Computed values

trigonal ScAlTe₃ (space group P3m1); r2SCAN+D3(BJ); mean atomic volume 31.4 Å^3/atom
hexagonal silicon carbide (space group P6̄m2); r2SCAN meta-GGA; mean atomic volume 9.0 Å^3/atom; vs experiment: SiC (R3m): volume 10.33 Å³/atom (diffraction)
orthorhombic RuCoNiSi₆ (space group Imm2), at 8 GPa; DFT (PBEsol); mean atomic volume 12.9 Å^3/atom
hexagonal boron nitride (space group P6̄m2), +1% uniaxial strain along [11-20]; DFT-LDA; mean atomic volume 8.5 Å^3/atom; vs experiment: unstrained BN (F-43m): volume 5.91 Å³/atom (diffraction)
Ti2CuAl (space group Cmmm), +1.2% uniaxial strain along [100]; EAM (force field); mean atomic volume 16.1 Å^3/atom
tetragonal TiMoIr₃Co₃ (space group P4̄m2), +2% biaxial strain in the (001) plane; DFT (PBEsol); mean atomic volume 13.0 Å^3/atom
ZrTiGe2 (space group P-6m2), started as P-6m2; DFT-LDA; mean atomic volume 17.9 Å^3/atom
calcite-type zinc carbonate, +1% biaxial strain in the (0001) plane; MACE-MPA-0 (machine-learned potential); mean atomic volume 10.0 Å^3/atom; vs experiment: unstrained ZnCO3 (R-3c): volume 9.39 Å³/atom (diffraction)
monoclinic Hg₄Zn₂Se₃Te₃ (space group Pm), +3% biaxial strain in the (100) plane; DFT (PBEsol); mean atomic volume 30.2 Å^3/atom
rhombohedral ordered Ge₁.₅Si₁.₅N₄ (space group R3); DFT (PBEsol); mean atomic volume 10.5 Å^3/atom
NiPd (space group P-6m2); EAM (force field); mean atomic volume 13.3 Å^3/atom
rocksalt lithium iodide, at 4 GPa; r2SCAN+SOC; mean atomic volume 23.7 Å^3/atom; vs experiment: LiI (Fm-3m) at ambient pressure: volume 27.00 Å³/atom (diffraction)
hexagonal TbCr₆Ge₆ (space group P6/mmm); DFT (PBE); mean atomic volume 14.5 Å^3/atom
orthorhombic YScAlN₃ (space group Imm2), at 4 GPa; DFT (PBEsol); mean atomic volume 11.2 Å^3/atom
tetragonal CsCdSb (space group P4/nmm); vdW-DF-cx; mean atomic volume 35.8 Å^3/atom
monoclinic zinc metasilicate (space group Cm), +1% uniaxial strain along [001]; DFT (PBEsol); mean atomic volume 9.9 Å^3/atom; vs experiment: unstrained ZnSiO3 (C2/c): volume 11.05 Å³/atom (diffraction)
trigonal ordered InSe₀.₇₅S₀.₂₅ (space group P3m1); r2SCAN+D3(BJ); mean atomic volume 28.5 Å^3/atom
TaNbCo4 (space group F-43m); DFT (PBEsol); mean atomic volume 12.2 Å^3/atom
rhombohedral SnPbGe₂ (space group R3m); PET-OMAD-S (machine-learned potential); mean atomic volume 30.1 Å^3/atom
TiSiO4 (space group P63mc); DFT (PBE); mean atomic volume 20.9 Å^3/atom
tetragonal Y₂ScGaN₄ (space group P4mm); r2SCAN meta-GGA; mean atomic volume 12.9 Å^3/atom
Fe (space group I4/mmm); AM05; mean atomic volume 10.1 Å^3/atom; vs experiment: Fe (Im-3m): volume 11.76 Å³/atom (298 K, diffraction)
cubic ordered Ga₀.₂₅Al₀.₇₅N (space group P4̄3m), -2% biaxial strain in the (001) plane; MACE-MPA-0 (machine-learned potential); mean atomic volume 10.7 Å^3/atom
tetragonal La₂MnAlO₆ (space group P4/mmm); DFT (PBE); mean atomic volume 11.5 Å^3/atom